DFT results

Na3Er2IrS6 (C2/m) | r2SCAN | ΔH_f -1.6 eV atom⁻¹
Ni24OsSi7 (Pm-3m) | r2SCAN | ΔH_f -0.3 eV atom⁻¹
Y4Sb3Te (Pmmm) | r²SCAN+rVV10 | ΔH_f -1.5 eV atom⁻¹
ThAl4C4 (I4/m) | r²SCAN+rVV10 | ΔH_f -0.3 eV atom⁻¹
MgBeTe2 (P41212) | r²SCAN+rVV10 | ΔH_f -0.7 eV atom⁻¹
GaAlO3 (P2/c) | HSE06 | ΔH_f -2.5 eV atom⁻¹
NiPt6Al (Fm-3m) | r2SCAN | ΔH_f -0.4 eV atom⁻¹
LuGa3 (P63/mmc) | r2SCAN | ΔH_f -0.5 eV atom⁻¹; vs observed: LuGa3 (Pm-3m): formation enthalpy = -209 kJ/mol (high-temperature direct synthesis calorimetry)
orthorhombic Cu3AsS4 | r²SCANh | ΔH_f -0.3 eV atom⁻¹; vs observed: formation enthalpy = -172.2 kJ/mol (powder, 298 K, EMF)
RbTa22Nb4S4 (P4/mmm) | r2SCAN | ΔH_f -0.3 eV atom⁻¹
LiSc8(NH)(NH2)3F20 (P1) | r2SCAN | ΔH_f -3.1 eV atom⁻¹
stibiotantalite (TaSbO4) | HSE06 | ΔH_f -2.3 eV atom⁻¹
Cd2GeS4 (I-4) | HSE06+D3 | ΔH_f -0.6 eV atom⁻¹
NaLiSr4Co16Al12Si4 (P4/mmm) | r2SCAN | ΔH_f -0.4 eV atom⁻¹
RuPt (R-3m) | OFR2 | ΔH_f 0.1 eV atom⁻¹
AuIn3As2Te2 (P-4m2) | r²SCAN+rVV10 | ΔH_f -0.3 eV atom⁻¹
CaAl2O4 (monocalcium aluminate) (P21/m) | r2SCAN | ΔH_f -3.3 eV atom⁻¹; vs observed: CaAl2O4 (P21/c): formation enthalpy = -2327 kJ/mol (298 K)
Pb2GeO6 (Pbcn) | SCAN | ΔH_f -1.2 eV atom⁻¹
inverse spinel nickel gallate (P4122) | r²SCANh | ΔH_f -2.0 eV atom⁻¹
NiAs-type nickel(II) telluride | r2SCAN | ΔH_f -0.1 eV atom⁻¹; vs observed: formation enthalpy = -8.52 kcal/mol (NiAs type, 298 K)
HfSnO3 (P21/c) | HSE06 | ΔH_f -2.6 eV atom⁻¹
Se4O7 (P21) | r2SCAN | ΔH_f -0.6 eV atom⁻¹
Cu2AuTaTe4 (P-42m) | r²SCAN+rVV10 | ΔH_f -0.3 eV atom⁻¹
Cs3VS4 (Pnma) | r2SCAN | ΔH_f -1.4 eV atom⁻¹